DFT results

We ran M06-SX on CaAu4In2 (space group I4/mmm, no. 139) (-3% equibiaxial strain in (100)) and found that its calculated band gap is 0.0 eV.
When Cd3Se2Te (space group P3m1, no. 156) is calculated with BLYP (remark: doubtful: the gap is so narrow that the bands may be crossed or inverted), the calculated band gap is 0.0 eV.
When Al2SiSe (space group I-42d, no. 122) (at 4 GPa) is calculated with DD-RSH-CAM, the calculated band gap is 1.7 eV.
Experimentally, unstrained Fe (Im-3m) has a band gap of 0 eV (a metal, no gap). When Fe (space group Fm-3m, no. 225) (+1.5% [111] uniaxial strain, lateral dimensions fixed) is calculated with GW (G0W0 from PBE), the calculated band gap is 0.0 eV.
We ran HSE on Cu2HgSnSe2S2 (space group Fmm2, no. 42) (+0.8% equibiaxial strain in (001)) and found that its calculated band gap is 0.5 eV.
In the lab, unstrained Cu3AsSe4 (I-42m) shows a band gap of 0.88 eV (298 K). We ran DFT-LDA on Cu3AsSe4 (space group Pm) (on the lattice of Cu3AsS4) and found that its calculated band gap is 0.0 eV.
When Cs2GeCl5Br (space group I4mm, no. 107) is calculated with r2SCAN+D3(BJ), the calculated band gap is 2.2 eV.
When Sc2Ti6AsP3 (space group Amm2) is calculated with TM, the calculated band gap is 0.0 eV.
In the lab, unstrained Hf3N4 (I-43d) shows a band gap of 1.8 eV (at an unstated temperature, by x-ray absorption and emission). When cubic Hf3N4 (+1.5% equibiaxial strain in (110)) is calculated with HSE, the calculated band gap is 1.9 eV.
We ran LAK on ordered Mg0.5Zn0.5MoN2 (space group P-3m1, no. 164) and found that its calculated band gap is 1.0 eV.
When TaNb3As2P2 (space group Cm) is calculated with GGA-PBEsol, the calculated band gap is 0.0 eV.
We ran HSEsol on C12H4P2Se2 (space group P-1, no. 2) (at 2 GPa) and found that its calculated band gap is 1.1 eV.